Calculated properties

1. Zr2TiS6 in P-3m1, V_Zr⁰, cell size N_atoms = 36: LDA (remark: doubtful: the moment doesn't fit the electron count, so bands are partly filled on this k-mesh) calculated E_gap (HOMO-LUMO) 0.000 eV
2. BaPt4Al4, (101) slab, roughly 8 angstroms thick, using the ordered phase's crystallographic axes: r2SCAN (remark: doubtful) electronic density of states near the Fermi level (within about 0.2 eV) 0.393 states/eV per atom
3. Co2AgAl4 in R3m, Mn_Co (3-fold site), 1 of 8 replaced: PBEsol lattice constant a 2.779 angstrom, unit cell dimension c 43.94 angstrom, avg. dopant–NN distance (3 neighbors) 2.525 angstrom, change in cell volume per atom 0.506 %
4. PbSnSSe in P2/m, neutral Se-on-Sn antisite (next to 4 S and 2 Se), 32-atom cell, from the pure elements: LDA+SOC (remark: doubtful: it includes the strain energy of another functional's geometry) formation energy E_f 2.32 eV
5. Cd3S2Te in Imm2, (010) facet, 6.4 Å slab: LDA EA 4.27 eV
6. NbW6Mo in Cmmm, Ta_Nb, 1 of 4 replaced: vdW-DF2 electronic density of states near the Fermi level (within about 0.4 eV) 0.443 states/eV per atom
7. MgCdZnSe3 in Cm: SOGGA11-X calculated largest gap near EF 4.315 eV, calculated E_gap (HOMO-LUMO) 4.315 eV
8. La2SnGe2 in P4/mbm, V_Sn⁰, cell size N_atoms = 30: r2SCAN average outward relaxation of the first-neighbor shell around the defect -0.026 angstrom, greatest distance moved by any host atom 0.083 angstrom
9. CaZnGa3 in I-4m2, (100) facet, 6.2 Å slab: LDA (remark: doubtful: it includes the strain energy of another functional's geometry) specific surface energy 1.10 J m-2
10. HfPt3S2Se6 in Cm, Hf_i⁰, cell size N_atoms = 24: rVV10 (remark: doubtful: it relaxed to a cell whose proportions differ from the given one's by over 8%) electronic density of states near the Fermi level (within about 0.4 eV) 0.321 states/eV per atom
11. Ga3NPSb in Cm: r2SCAN heat of formation -0.21 eV/atom
12. Mg2Ir5ZnB2 in P4/mbm: r2SCAN (remark: doubtful) electronic density of states near the Fermi level (within about 0.4 eV) 0.336 states/eV per atom
13. Ru4Pt in P63/mmc: SevenNet-l3i5 (machine-learned potential) G_VRH 71.40 GPa, VRH Young's modulus 198.2 GPa, C11 379.2 GPa, C12 247.6 GPa, C13 242.3 GPa, C33 437.1 GPa
14. CsCaI3 in R-3c: HSE06 heat of formation -1.85 eV/atom
15. HfAu5 in C2/m, V_Au⁰ (site 3 of 3), 36-atom supercell, Au-rich conditions: PBEsol formation energy E_f 1.12 eV
16. MgLaRu2Ge2 in P4mm, Ge_Ru⁰, cell size N_atoms = 24: PBEsol electronic density of states near the Fermi level (within about 0.4 eV) 0.495 states/eV per atom
17. Sc3HfTi4N8 in C2/m: SevenNet-0 (machine-learned potential) B0 247 GPa
18. NbSe2Cl2 in P-1: r2SCAN+D3(BJ) calculated largest gap near EF 1.192 eV, calculated E_gap (HOMO-LUMO) 1.192 eV
19. CoNi2Ga6 in P-3m1: r2SCAN+rVV10 electronic density of states near the Fermi level (within about 0.4 eV) 0.484 states/eV per atom
20. Al3GaTeSeS2 in Pm: DD-RSH-CAM calculated bandgap energy 2.43 eV
21. CaNi2Ga in P63/mmc, (10-10) surface, 10.6 Å film: vdW-DF3-opt1 (remark: doubtful) electronic density of states near the Fermi level (within about 0.2 eV) 0.791 states/eV per atom
22. La4YCu5 in P4/mmm, (110) surface, 7.5 Å film: PBEsol electronic density of states near the Fermi level (within about 0.2 eV) 1.047 states/eV per atom
23. TiWMo2Si8 in P4/mmm, V_W⁰, 48-atom supercell, referenced to the pure elements: PBEsol formation energy E_f 3.93 eV
24. gamma′-Ni3Al: WC electronic density of states near the Fermi level (within about 0.4 eV) 0.940 states/eV per atom, spin polarization P close to the Fermi level -25.00 %, largest local spin magnetic moment μ_spin 0.263 μB; vs experiment: ordered moment 0.075 μB (cubic Cu3Au type (L1_2), for Ni, magnetisation)